Q: What does r2SCAN+D3(BJ) give for In2Ga2SSe3 [P3m1] (+2% biaxial strain in the (0001) plane)?
A: The hole mass (harmonic mean over directions) is 0.306 m_e, the energy relative to the unstrained cell is 6.559 meV/atom and the mean in-plane stress, positive in tension is 1.905 GPa.

Q: What does PET-OMat-S (machine-learned potential) give for trigonal Ba₂TiVS₆ [P3̄m1, trigonal] (under biaxial strain of +1.5% in the (0001) plane)?
A: The energy relative to the unstrained cell is 3.139 meV/atom and the mean in-plane stress, positive in tension is 1.428 GPa.

Task: estimate the r²SCAN result for LaMnO3 [Pnma] (+1.6% biaxial strain in the (001) plane).
Answer: lattice constant a 5.627 Å, lattice constant b 7.965 Å, lattice constant c 5.459 Å, density 6.566 g/cm³, mean distance to the nearest neighbour 2.081 Å and shortest distance from La to its first shell of neighbours 2.420 Å
Measurements on LaMnO3 (orthorhombic perovskite, O' phase, Pnma) find a = 5.538, b = 5.748, c = 7.695 Å (300 K, Pbnm setting, diffraction characterization, on the paper's own axes). Measurements on unstrained LaMnO3 (Pnma) find a density of 6.84 g/cm³.

Task: estimate the PBE0 result for tetragonal Ba₃CdP₂O [P4/mmm, tetragonal] (in the unit cell of Ba₃ZnP₂O).
Answer: calculated smallest direct gap 2.103 eV

Q: What does PET-OMat-S+D3(BJ) (machine-learned potential) give for hexagonal WMoS₂Se₂ [P6̄m2, hexagonal] (under biaxial strain of +1.5% in the (0001) plane) (remark: without LO-TO splitting)?
A: The highest zone-center phonon is 446 cm⁻¹.

Task: estimate the MACE-MPA-0 (machine-learned potential) result for Ti3W3Ir2 [Pmm2] (+1.2% biaxial strain in the (001) plane).
Answer: volume 15.5 Å³ per atom

Q: What does PET-OMAD-S (machine-learned potential) give for rock salt TiN [Fm3̄m, cubic]?
A: The volume is 9.3 Å³ per atom.
When it is measured, the volume is 9.51 Å³/atom (diffraction).

Task: estimate the HSE06@PBE result for tetragonal ordered Ga₀.₂₅Al₀.₇₅N [P4̄m2, tetragonal] (under 5 GPa pressure).
Answer: calculated band gap 4.54 eV
Experimentally, Ga0.25Al0.75N (alloy, wurtzite, P63mc) has a band gap of 5.25 eV (film, 300 K, deep-UV photoluminescence).